Calculated properties

Mo2Ti2CN in Pm / DFT-PBE / cell volume per atom 12 Å^3/atom
C15 HfV2 in No. 227 / DFT-r2SCAN / lattice parameter a 7.290 angstrom / ρ_calc 9.614 g/cc / mean nearest-neighbour distance 2.726 angstrom; vs experimental value: a = 7.398 Å (diffraction), density 9.3 g/cm³ (Laves C15)
ordered GaP0.25As0.5Sb0.25 in No. 8 / rSCAN / directionally averaged hole effective mass (harmonic mean) 0.120 mₑ
PtPdSe4 in No. 14, +1% uniaxial strain along [001] / rev-vdW-DF2 / longest center-to-vertex distance in the Pt coordination polyhedron 2.468 angstrom / average strain perpendicular to the loading direction -0.388 %
Sr2HfRuO6 in No. 12, +0.5% biaxial strain in the (100) plane / MACE-MPA-0 (machine-learned potential) / strain energy 0.643 meV/atom / average in-plane stress (σ_xx + σ_yy)/2 (tensile > 0) 1.548 GPa
Zn5HgS6 in No. 156 / Stillinger-Weber (force field) / incompressibility 78 GPa
Li4NbO4 in No. 87 / DFT-PBE / cell volume per atom 11 Å^3/atom
cubic Rb2KInF6, +3.6% biaxial strain in the (001) plane, other dimensions held / HSE06@PBE / calculated lowest direct band-gap energy E_dir 7.502 eV
MoVS4, two-dimensional structure / optB86b-vdW / WF 6.1 eV
ScSr2TaO6 in No. 25 / MACE-MPA-0 (machine-learned potential) (remark: without LO-TO splitting) / highest phonon wavenumber at q = 0 (without LO–TO splitting) 786 cm-1
GdScO3 (gadolinium scandium oxide) in No. 156 / DFT-PBEsol / cell volume per atom 12 Å^3/atom; vs experimental value: GdScO3 (Pnma): volume 12.47 Å³/atom (diffraction)
HfZrCN in P2/m, P2/m order with 67% unlike pairs / TPSS / D(E) averaged from about 0.4 eV below to about 0.4 eV above E_F 0.236 states/eV per atom
CoVO4 in Cmmm, +2% biaxial strain in the (100) plane / MACE-MPA-0 (machine-learned potential) / strain energy 7.570 meV/atom / average in-plane stress (σ_xx + σ_yy)/2 (tensile > 0) 5.809 GPa
wurtzite boron nitride, +0.75% biaxial strain in the (0001) plane / PET-OMAD-S (machine-learned potential) (remark: without LO-TO splitting) / highest phonon wavenumber at q = 0 (without LO–TO splitting) 1117 cm-1; vs experimental value: unstrained BN (hexagonal, AA' stacking, P63/mmc): highest zone-centre phonon 1366 cm⁻¹ (Raman spectroscopy)
ordered Sn0.875Si0.125 in No. 215 / DFT-PBE / lattice parameter a 6.510 angstrom / ρ_calc 5.170 g/cc / mean nearest-neighbour distance 2.756 angstrom
Li2Be2SiS in P4mm / RPBE (remark: doubtful: it includes the strain energy of another functional's geometry) / E_form -0.3 eV per atom